silver aluminium diselenide [P4$_{2}$/m, No. 84] / SevenNet-0 (machine-learned potential) / mean atomic volume 33.9 Å^3/atom [experiment: AgAlSe2 (I-42d): volume 23.83 Å³/atom (diffraction)]
As$_{2}$SSe$_{2}$ [C2/m, No. 12], at 1 GPa / r2SCAN+D4 (remark: doubtful) / onset of the high-absorption region (α ≥ 10/μm) 1.247 eV
ruthenium triiodide [C2/m, No. 12] / PBEsol+DMFT / computed bandgap energy 0.00 eV
ordered GaP$_{0.6}$As$_{0.4}$ [C2, No. 5], -2% biaxial strain in the (010) plane / CHGNet 0.3.0 (machine-learned potential) / ΔE vs. the undeformed cell 2.766 meV atom⁻¹ / average in-plane stress (σ$_{xx}$ + σ$_{yy}$)/2 (tensile > 0) -0.961 GPa
Ti3Sn2N5 [C2/m] / PBEsol / DOS within ~0.2 eV of E$_{F}$ 0.429 states/eV per atom
ZrCu$_{4}$Zn [F$\bar{4}$3m, No. 216] / PBEsol (remark: without LO-TO splitting) / highest-frequency Γ mode without LO–TO splitting 352 cm^-1
tin ditelluride [P$\bar{3}$m1, No. 164] / LDA / E$_{f}$ -0.13 eV per atom
corundum-type diindium trisulfide, +5.4% shear strain between [11-20] and [1-100] / LDA / computed lowest direct bandgap 0.437 eV [experiment: unstrained In2S3 (β, tetragonal, spinel type, I41/amd): smallest direct gap 2.03 eV]
tetragonal SrTiO3 [I4/mcm], -0.75% biaxial strain in the (110) plane / HSE06+BSE / lowest direct exciton binding energy 0.370 eV / index of refraction at 589 nm (excitons included) 2.484 [experiment: unstrained SrTiO3 (Pm-3m): refractive index 2.2907 (at 1400 nm)]
Cs$_{2}$CuBrCl$_{6}$ [I4/mmm, No. 139] / LDA (remark: doubtful: it includes the strain energy of another functional's geometry) / E$_{f}$ -1.22 eV per atom
MnPd2 [Pnma] / TM / total magnetic moment per atom 0.00 μB/atom
ordered Ca$_{0.5}$Ba$_{0.5}$InCl$_{3}$ [R3, No. 146], on the lattice of CaIn2PbCl6 / HSE06 / computed bandgap energy 4.44 eV